Task: estimate the r2SCAN+rVV10 result for Ge$_{4}$Zn$_{2}$O$_{4}$Br$_{3}$Cl (P1) (under an applied pressure of 4 GPa).
Answer: V/N 16.7 Å^3/atom

Task: estimate the PBEsol result for Cu$_{2}$CsP (I4$_{1}$/amd) (under an applied pressure of 2 GPa).
Answer: V/N 27.9 Å^3/atom

Task: estimate the PBEsol result for 8H-silicon carbide ((11-20)-plane biaxial strain: -0.8%).
Answer: V/N 10.3 Å^3/atom
Measurements on unstrained SiC (8-layer polytype, P63mc) find a volume of 10.34 Å³/atom (diffraction).

Task: estimate the PET-MAD-S 1.6 (machine-learned potential) result for Ta$_{6}$Nb$_{2}$HfC$_{6}$ (Immm).
Answer: V/N 13.1 Å^3/atom

Task: estimate the r2SCAN result for Co$_{6}$HfGe$_{6}$ (P6/mmm) ((10-10)-plane biaxial strain: +1.6%).
Answer: V/N 13.1 Å^3/atom

Task: estimate the r2SCAN result for Cu8GaGe2 (Immm).
Answer: V/N 12.9 Å^3/atom

Q: What does r2SCAN give for Ga$_{3}$Ag$_{4}$CdSr$_{2}$ (P-4m2)?
A: The V/N is 22.6 Å^3/atom.

Task: estimate the PBEsol result for IrMgKCl$_{6}$ (P312).
Answer: V/N 26.3 Å^3/atom